First-principles data

r²SCAN gives tetragonal double perovskite AuAgCs2Cl6 a cell volume per atom of 30 Å³ per atom. In the lab, it shows a volume of 29.98 Å³/atom (diffraction).

r2SCAN+D4 gives ordered Mg0.25Hg0.25Zn0.5Se0.5S0.5 [Cm, no. 8] a cell volume per atom of 23 Å³ per atom.

HSE06+D3(BJ) gives NbSnS2Se2 [P-1] a cell volume per atom of 22 Å³ per atom.

GGA-PBEsol predicts that PbCdSn2SeS3 [Cm] has a cell volume per atom of 24 Å³ per atom.

GGA-PBEsol predicts that Cs5CuBi2 [R-3m] has a cell volume per atom of 44 Å³ per atom.

PET-OMat-S (machine-learned potential) gives ordered AgAl0.75Ga0.25Te2 [Cm, no. 8] a cell volume per atom of 32 Å³ per atom.

r²SCAN gives ordered V2Al0.5Ga0.5 [Cmmm, no. 65] a cell volume per atom of 14 Å³ per atom.

r²SCAN predicts that CsMgAgS2 (cesium magnesium silver sulfide) [Cmme, no. 67] has a cell volume per atom of 28 Å³ per atom.

EAM (force field) predicts that ordered TaW0.5Mo0.5 [P4mm, no. 99] has a cell volume per atom of 17 Å³ per atom.

GGA-PBEsol predicts that BaSb2AlGaO7 [R3] has a cell volume per atom of 17 Å³ per atom.

HSE gives intermetallic FePd3Pt [Cm, no. 8] a cell volume per atom of 15 Å³ per atom.

r²SCAN predicts that Sr3Na3As2Sb [P-62m, no. 189] has a cell volume per atom of 28 Å³ per atom.